First-principles data

Co2PtNi2 (R3m), +2.4% isotropic strain within the (11-20) plane | PBEsol | volume 12.0 Å³ per atom
Mg6S5Se (P3m1) | PBEsol | formation energy -1.38 eV per atom
RbMg2AsS (I-4m2) | PBE+D3(BJ)+U (remark: doubtful) | hole mass (harmonic mean over directions) 1.193 m_e
YScTi2O6 (P-3m1) | MACE-MPA-0 (machine-learned potential) | shear modulus (Hill average) 54.11 GPa | Young's modulus (Hill average) 147.2 GPa | elastic constant C11 248.1 GPa | elastic constant C12 169.5 GPa | elastic constant C13 125.2 GPa | elastic constant C33 248.6 GPa
Al3As2Sb (P3m1) | revPBE+D3(BJ) | mean electron effective mass 0.32 electron masses
Tl3AsS3 (R3m), +1% isotropic strain within the (11-20) plane | PBEsol (remark: doubtful) | mean electronic relative permittivity 11.07 | long-wavelength refractive index (mean over directions) 3.328
Cs2MnSe2 (Ibam) | r2SCAN (remark: doubtful) | mean electron effective mass 0.81 electron masses
NaHgB2C2 (P-3m1) | r²SCAN+rVV10 (remark: doubtful: it includes the strain energy of another functional's geometry) | formation energy 0.13 eV per atom
LaPdRuSn2 (I-4m2), +1.6% axial strain along [001] at fixed cross-section | PBE | density of states within about 0.2 eV of the Fermi level 0.710 states/eV per atom | energy relative to the unstrained cell 1.779 meV/atom | uniaxial stress, positive in tension 1.987 GPa
MnFe3 (Pm-3m), +1.5% isotropic strain within the (001) plane | PBE (remark: doubtful) | volume 10.6 Å³ per atom
CaF2-type CoSi2, +1.5% isotropic strain within the (001) plane | PBEsol | density of states within about 0.2 eV of the Fermi level 0.345 states/eV per atom | mean Fermi velocity 7.368 10⁵ m/s | energy relative to the unstrained cell 3.812 meV/atom
orthorhombic MnNiGe, +3.6% axial strain along [010] at fixed cross-section | PBE | density of states within about 0.4 eV of the Fermi level 0.544 states/eV per atom | spin polarisation near the Fermi level -27.45 % | largest spin moment on one atom 3.090 μB | energy relative to the unstrained cell 9.310 meV/atom
CdZn2SSe2 (P3m1), at a pressure of 0.5 GPa | PBEsol | lattice constant a 4.014 Å | lattice constant c 9.859 Å | density 5.228 g/cm³ | mean distance to the nearest neighbour 2.403 Å | shortest distance from S to its first shell of neighbours 2.306 Å | longest distance from S to its first shell of neighbours 2.493 Å
HfZrTi2S8 (Pm) | PBEsol | mean distance from the S site to its first shell of neighbours 2.530 Å
WMo2Si6 (C222), under uniaxial strain of +1% in the [100] direction | HSE06 (remark: doubtful: the step to a band edge, which was taken from another method's bands, may not hold here) | calculated smallest direct gap 1.008 eV
theta-Al2O3 | AM05 | calculated smallest direct gap 5.119 eV [lab value: Al2O3 (R-3c): band gap = 9.0 eV]